Task: estimate the DFT (r2SCAN) result for a neutral missing germanium atom (site 3 of 3) in Ca2Cu3ZnGe4 (P-4m2, no. 115) (cell size N_atoms = 30).
Answer: DOS within ~0.4 eV of EF 0.371 states/eV per atom

Task: estimate the DFT-PBEsol result for silicon substituting for aluminum in Ni4Al (C2/m, no. 12) (substitution level 1/6).
Answer: DOS within ~0.4 eV of EF 1.287 states/eV per atom

Q: What does AM05 give for a neutral Al vacancy (site 2 of 3) in Zr2NiAl8 (P4/mmm) (33-atom cell)?
A: The DOS within ~0.4 eV of EF is 0.359 states/eV per atom.

Q: What does r2SCAN+rVV10 give for hafnium substituting for vanadium in VCl2I (Amm2, no. 38) (substitution level 1/8) (remark: doubtful: the average over energy may be far from the value at the Fermi level itself, and can even change the other way)?
A: The DOS within ~0.4 eV of EF is 0.332 states/eV per atom.

Q: What does optB88-vdW give for CaPt2In (P6_3/mmc, no. 194)?
A: The DOS within ~0.4 eV of EF is 0.410 states/eV per atom.

Task: estimate the DFT (r2SCAN) result for L12 Ni3Fe (Pm-3m, no. 221).
Answer: DOS within ~0.4 eV of EF 0.619 states/eV per atom, near-EF spin polarization -58.75 % and maximum atom-resolved spin moment 3.136 μB
Measurements on it find an ordered moment of 2.97 μB (for Fe, neutron diffraction).

Task: estimate the r2SCAN+SOC result for PdNb2S6 (C2/m, no. 12).
Answer: DOS within ~0.4 eV of EF 0.135 states/eV per atom

Q: What does hybrid DFT (HSE06) give for carbon substituting for nitrogen in marcasite-type RuN2 (12.5% C doping)?
A: The DOS within ~0.4 eV of EF is 0.205 states/eV per atom.

Task: estimate the DFT-PBEsol result for arsenic substituting for germanium (site 2 of 2) in ordered V3Sn0.25Ge0.75 (Pmmm, no. 47) (substitution level 1/6).
Answer: DOS within ~0.4 eV of EF 1.197 states/eV per atom

Task: estimate the DFT (r2SCAN) result for strontium substituting for barium in Ba2IrGaN (P4/mmm, no. 123) (substitution level 1/12).
Answer: DOS within ~0.4 eV of EF 0.579 states/eV per atom

Q: What does DFT (r2SCAN) give for Ag2AlTe3 (Cc)?
A: The DOS within ~0.4 eV of EF is 0.489 states/eV per atom.

Task: estimate the hybrid DFT (HSE06) result for Ni3AlAg2Cu9 (Cm, no. 8).
Answer: DOS within ~0.4 eV of EF 0.253 states/eV per atom, near-EF spin polarization -9.64 % and maximum atom-resolved spin moment 0.809 μB

Q: What does hybrid DFT (HSE06) give for a neutral Zn-on-Sn antisite in La2Zn5Sn (P21/m) (32-atom cell)?
A: The DOS within ~0.4 eV of EF is 0.442 states/eV per atom.

Q: What does DFT-PBEsol give for titanium substituting for zirconium in ZrTaCo4 (F-43m, no. 216) (substitution level 1/4)?
A: The DOS within ~0.4 eV of EF is 1.345 states/eV per atom, the near-EF spin polarization is -14.00 %, the net magnetic moment of the simulation cell (spin only) is 5.796 μB and the maximum atom-resolved spin moment is 0.452 μB.

Q: What does DFT-PBEsol give for a neutral missing rhodium atom in Sc4RhPdGa2 (R-3m, no. 166) (cell size N_atoms = 32)?
A: The DOS within ~0.4 eV of EF is 0.670 states/eV per atom.

Q: What does DFT (LDA) give for Sr2PdAuZn2 (Pmc2_1, no. 26)?
A: The DOS within ~0.4 eV of EF is 0.495 states/eV per atom.

Task: estimate the DFT (LDA) result for a neutral missing gallium atom (site 2 of 3) in Y2MnNi3Ga4 (P-4m2, no. 115) (cell size N_atoms = 30).
Answer: DOS within ~0.4 eV of EF 0.701 states/eV per atom, near-EF spin polarization -6.87 % and maximum atom-resolved spin moment 3.567 μB

Q: What does SG4 give for TaW (P-1, no. 2)?
A: The DOS within ~0.4 eV of EF is 0.715 states/eV per atom.

Q: What does TPSS give for ordered Hf2Fe2IrRhAl1.5In0.5 (Fmm2, no. 42)?
A: The DOS within ~0.4 eV of EF is 0.238 states/eV per atom.

Q: What does DFT (r2SCAN) give for the neutral boron interstitial in MnIr3 (I4/mmm, no. 139) (cell size N_atoms = 32)?
A: The DOS within ~0.4 eV of EF is 0.799 states/eV per atom, the near-EF spin polarization is -1.62 %, the net magnetic moment of the simulation cell (spin only) is 1.239 μB and the maximum atom-resolved spin moment is 3.509 μB.

Q: What does DFT (r2SCAN) give for In substituting for Mg in antiperovskite MgCo3C (Pm-3m) (25% In)?
A: The DOS within ~0.4 eV of EF is 0.783 states/eV per atom, the near-EF spin polarization is -25.57 %, the net magnetic moment of the simulation cell (spin only) is 11.48 μB and the maximum atom-resolved spin moment is 1.070 μB.

Task: estimate the DFT-PBEsol result for LaScFe2O6 (R3, no. 146).
Answer: DOS within ~0.4 eV of EF 0.473 states/eV per atom, near-EF spin polarization -87.03 % and maximum atom-resolved spin moment 3.364 μB

Q: What does rev-vdW-DF2 give for a neutral tungsten-on-tantalum antisite in TaNb2WSe8 (Pmm2, no. 25) (cell size N_atoms = 48)?
A: The DOS within ~0.4 eV of EF is 0.556 states/eV per atom.

Task: estimate the hybrid DFT (HSE06) result for zinc substituting for indium in ScZrIn (P6_3/mmc, no. 194) (substitution level 1/12) (remark: doubtful: the cells may differ in a second way, such as a distortion that only some of them made, so their differences needn't come from the stated change).
Answer: DOS within ~0.4 eV of EF 0.782 states/eV per atom

Q: What does DFT (r2SCAN) give for Mn2Ni2Co (Cm, no. 8)?
A: The DOS within ~0.4 eV of EF is 1.187 states/eV per atom, the near-EF spin polarization is -32.52 % and the maximum atom-resolved spin moment is 1.994 μB.

Q: What does hybrid DFT (HSE06) give for a neutral missing plutonium atom in PuIn3 (Pm-3m, no. 221) (cell size N_atoms = 32)?
A: The DOS within ~0.4 eV of EF is 0.539 states/eV per atom, the near-EF spin polarization is 6.57 %, the net magnetic moment of the simulation cell (spin only) is 5.315 μB and the maximum atom-resolved spin moment is 5.393 μB.

Task: estimate the hybrid DFT (HSE06) result for chlorine substituting for oxygen in NiAl2O4 (I4_1/amd, no. 141) (substitution level 1/16).
Answer: DOS within ~0.4 eV of EF 0.000 states/eV per atom, net magnetic moment of the simulation cell (spin only) 7 μB and maximum atom-resolved spin moment 1.742 μB

Q: What does vdW-DF2 give for Fe substituting for Rh in NbRhCu4 (F-43m) (1 in 4)?
A: The DOS within ~0.4 eV of EF is 0.496 states/eV per atom, the near-EF spin polarization is -16.03 %, the net magnetic moment of the simulation cell (spin only) is 1.086 μB and the maximum atom-resolved spin moment is 2.193 μB.

Q: What does optB88-vdW give for arsenic substituting for silicon in SrAg2GeSi (I4mm, no. 107) (substitution level 1/5)?
A: The DOS within ~0.4 eV of EF is 0.290 states/eV per atom.

Q: What does r2SCAN+SOC give for tin substituting for gallium in TiIr2Ga (P4/mmm, no. 123) (substitution level 1/8)?
A: The DOS within ~0.4 eV of EF is 0.522 states/eV per atom.

Q: What does DFT (r2SCAN) give for iron substituting for platinum (site 5 of 7) in Pt7Ag5 (Cm, no. 8) (substitution level 1/21)?
A: The DOS within ~0.4 eV of EF is 0.730 states/eV per atom, the near-EF spin polarization is -6.33 % and the maximum atom-resolved spin moment is 3.551 μB.

Task: estimate the r2SCAN+SOC result for Ru3PtGa4 (R-3m, no. 166).
Answer: DOS within ~0.4 eV of EF 0.342 states/eV per atom